Simulation summary

Mg2Hg2S3Se in R3m by MACE-MPA-0 (machine-learned potential) => volume 26.1 Å³/atom
WBaF6 in Fm-3m, uniaxially strained by +1% along [001] by DFT (PBEsol) => volume 23.3 Å³/atom
MnZnSn2O6 in R3 by HSE06 hybrid DFT => volume 11.7 Å³/atom
Pt6AuMn in Fm-3m by DFT (PBEsol) (remark: not the ground state) => volume 15.1 Å³/atom
Kr in P63/mmc by vdW-DF3-opt1 => volume 42.2 Å³/atom
Sr2NCl in P6_3/mmc by DFT (PBEsol) => volume 22.5 Å³/atom; vs measured: Sr2NCl (R-3m): volume = 22.81 Å³/atom (diffraction)
CuAl2-type NiTa2, biaxial ε∥ = +1.5%, (001) plane by BEEF-vdW => volume 16.1 Å³/atom; vs measured: unstrained NiTa2 (I4/mcm): volume = 15.69 Å³/atom (diffraction)
ordered KZnP0.5As0.5 in P-6m2 by r2SCAN meta-GGA => volume 25.2 Å³/atom
Mg5SrP4 in P-3m1 by DFT-LDA => volume 20.3 Å³/atom
Al8CuAgW2 in P312 by DFT-LDA => volume 14.9 Å³/atom
BaMgAl in I4/mmm by optB88-vdW => volume 31.5 Å³/atom
Cs2KF3 in I4/mmm by DFT-LDA (remark: doubtful: it relaxed to a cell whose proportions differ from the given one's by over 8%) => volume 26.7 Å³/atom
AgBr3 in R-3m by r²SCANh => volume 31.5 Å³/atom
ordered In0.875Al0.125 in Fm-3m by PET-MAD-S 1.6 (machine-learned potential) => volume 24.8 Å³/atom
GaPt2Ti3 in P4/mmm by optB88-vdW => volume 15.6 Å³/atom
ZrSrN2 in R-3m, biaxial ε∥ = +2.4%, (0001) plane by r2SCAN meta-GGA => volume 15.2 Å³/atom
Ti4CN3 in P2/m by HSE12 => volume 9.4 Å³/atom
InFeMn2 in P4/mmm by MACE-MPA-0 (machine-learned potential) (remark: doubtful: it relaxed to a cell whose proportions differ from the given one's by over 8%) => volume 14.8 Å³/atom
AgTi2Zr3 in P4/mmm by SOGGA => volume 19.3 Å³/atom
IrBaSiO6 in P312 by HSE06 hybrid DFT => volume 13.7 Å³/atom
HfMgO3 in R-3 by HSE06 hybrid DFT => volume 11.5 Å³/atom
SrZrSi2O7 in C2 by rigid-ion Morse (force field) => volume 13.1 Å³/atom; vs measured: SrZrSi2O7 (P21/c): volume = 13.28 Å³/atom (295 K, diffraction)
LaZnGe in P4/nmm by HISS => volume 24.3 Å³/atom
ordered Sc0.25Ga0.5Al0.25N in Amm2, uniaxially strained by +1.5% along [100] by DFT (PBEsol) => volume 11.9 Å³/atom
Ni4Fe in Immm by r2SCAN meta-GGA => volume 10.8 Å³/atom
Au4V in C2/m by HISS => volume 17.4 Å³/atom
Al3Rh2Mn in P4/mmm, biaxial ε∥ = +3%, (110) plane by MS1 => volume 13.5 Å³/atom
AlIr2TaSr in I-4m2 by DFT (PBEsol) => volume 19.7 Å³/atom
rock-salt YN in Fm-3m by DFT (PBEsol) => volume 14.2 Å³/atom; vs measured: volume = 14.50 Å³/atom (diffraction)
HgCd2Se3 in Cm by HISS+SOC => volume 28.5 Å³/atom
Pt4Ti in I4/m by SevenNet-l3i5 (machine-learned potential) => volume 15.4 Å³/atom
ScGa2AlSb4 in C2/m by HSE06 hybrid DFT => volume 24.3 Å³/atom